According to PBE, TaHfVC3 (P3m1) (+1.5% biaxial (0001) strain at constant perpendicular cell length) has a computed band gap of 0.0 eV.
At the r2SCAN level, Ru6MoNb (P4/mmm) (under biaxial strain of +3% in the (001) plane) shows a relative change in the (001) interplanar spacing of -3.293 %.
At the PBE0 level, WS2 (tungsten disulfide) (P63/mmc) (uniaxial strain ∥ [11-20]: +2%) (remark: doubtful: it includes the strain energy of another functional's geometry) shows a strain energy per atom of 6.322 meV per atom.
At the PBE level, LiIO3 (lithium iodate) (P63) (under biaxial strain of +2% in the (0001) plane) shows a volume of 15 Å3/atom. Experimentally, unstrained LiIO3 (P63) has a volume of 13.44 Å³/atom (diffraction).